First-principles data

SevenNet-l3i5 (machine-learned potential) predicts that the (010) surface of Zn2CdHg3Te6 (Cm) (13.4 Å film) has a surface energy of 0.09 J/m2.
PBEsol gives nitrogen-site oxygen (O_N) (site 2 of 2) in δ3-MoN (1 in 16) a substitution energy of -1.05 eV.
PBE+D3(BJ) gives a 2D slab of HfSe4Sn (C2/m, #12) (2 layers) a hole mass (harmonic mean over directions) of 0.257 m_e.
LDA gives GaInS2 (R3m, #160) (remark: doubtful: it includes the strain energy of another functional's geometry) an energy of formation of -0.66 eV/atom.
PBE+D3(BJ) predicts that hafnium-site antimony (Sb_Hf) in HfS4Zr (P2/m, #10) (1 in 4) has a substitution energy of 4.69 eV.
HSE06 predicts that Sn2Si9Ge (Fmm2) has a computed band gap of 0.71 eV.
PBEsol gives CaTiB4C4 (P4/m) a lattice constant a of 5.283 Å and a lattice constant c of 3.249 Å.
SevenNet-0 (machine-learned potential) gives KLaO6Si2 (Pmn21, #31) a volume of 16.5 Å³/atom.
HSE06 predicts that Li3SbTe4 (P-43m) (remark: doubtful) has a computed widest gap near the Fermi level of 1.595 eV.
rev-vdW-DF2 predicts that a sheet of WMoO6 (Pmn21) (2 layers) has an electron affinity of 7.21 eV.
r2SCAN predicts that the (001) surface of β-Ga2O3 (C2/m) (11.2 Å film) (remark: doubtful: it includes the strain energy of another functional's geometry) has a surface energy of 1.32 J/m2.
PBEsol gives Lu2IrAgBi2 (R3m) a density of states within about 0.4 eV of the Fermi level of 0.161 states/eV per atom.
HSEsol predicts that the hexagonal-diamond Ge(11-20) surface (P63/mmc, #194) (6.0 Å film, hydrogen-capped) has an electron affinity of 2.83 eV.
PBE+D3(BJ) predicts that a 2D slab of Cl4N4SnTiZr2 (Fmm2, #42) (1 layer) has an electron affinity of 5.22 eV.
PBEsol predicts that a (10-10) thin film of BiMn (about 11 Å thick, with P for the outermost Bi) has a net moment of 1.79 μB/atom.
PET-OMAD-S (machine-learned potential) predicts that the CdSb2Sn(11-20) surface (R3m, #160) (4.7 Å film) has a surface energy of 0.35 J/m2.
PBE predicts that fluorite-type CoSi2 (Fm-3m, #225) has a density of states within about 0.2 eV of the Fermi level of 0.339 states/eV per atom and a mean Fermi velocity of 7.532 10⁵ m/s.
PBEsol predicts that the (010) surface of PdNiGaAs (Pmn21) (16.9 Å film) has a work function of 4.90 eV.
LAK gives a neutral germanium self-interstitial (Ge_i) in Ge3N4 (I-43d, #220) (28-atom cell) a computed widest gap near the Fermi level of 0.685 eV and a computed gap between filled and empty levels of 0.685 eV.
When undoped GeSe2 (amorphous) is measured, the optical gap is 2.18 eV (298 K, Tauc gap). PBE0 predicts that germanium-site antimony (Sb_Ge) (site 1 of 2) in GeSe2 (Fdd2, #43) (16.7% Sb) (remark: doubtful) has a computed widest gap near the Fermi level of 1.548 eV.
optB88-vdW gives tellurium-site arsenic (As_Te) in Pt2S2SeTe (Pm, #6) (1 in 4) a density of states within about 0.4 eV of the Fermi level of 0.245 states/eV per atom.
HSEsol gives the Si3Sn(11-20) surface (R3m, #160) (8.1 Å film, hydrogen-capped) an electron affinity of 3.34 eV.
r2SCAN gives the InPdSn(11-20) surface (P3m1, #156) (8.6 Å film) a work function of 4.19 eV.
HSE06@PBE predicts that neutral phosphorus on the boron site (P_B) in BGaP2 (R3m, #160) (28-atom cell) has a computed widest gap near the Fermi level of 0.884 eV and a computed gap between filled and empty levels of 0.884 eV.
PBE predicts that a neutral Te vacancy (next to 3 Cd and 1 Zn) in CdZnTe2 (R3m) (28-atom cell) has a mean outward shift of the defect site's first shell of neighbours of -0.385 Å and a largest shift of a host atom of 0.773 Å.
In the lab, TiC (Fm-3m) shows a volume of 10.13 Å³/atom (diffraction). PET-OMAD-S (machine-learned potential) gives zinc-blende TiC (F-43m) a volume of 12.9 Å³/atom.
HSE06@PBE predicts that the MgTe2Zn(11-20) surface (P3m1, #156) (4.4 Å film) has an electron affinity of 2.72 eV.
RPBE+D3 predicts that a neutral gallium-site vacancy (V_Ga) (site 1 of 2) in AlAs3Ga2 (P3m1, #156) (24-atom cell, from the pure elements) (remark: doubtful: it includes the strain energy of another functional's geometry) has a defect formation energy of 3.33 eV.
In the lab, Ag (Fm-3m) shows a mean surface energy of 1.14 J/m². SCC-DFTB (tight binding) predicts that the (111) surface of Ag (Fm-3m) (7.2 Å film) has a surface energy of 1.09 J/m2.
r2SCAN predicts that aluminum-site zinc (Zn_Al) in AlInN3Y (P3m1, #156) (1 in 9) (remark: doubtful: the moment doesn't fit the electron count, so bands are partly filled on this k-mesh) has a net spin moment of the cell of 0.668 μB and a largest spin moment on one atom of 0.062 μB.
LDA gives the WC-type NNb(11-20) surface (8.8 Å film) a surface energy of 3.40 J/m2.
r2SCAN gives Ag substituting for Si in HfSiO4 (F-43m) (1 in 4) (remark: doubtful: it includes the strain energy of another functional's geometry) a substitution energy of 12.84 eV.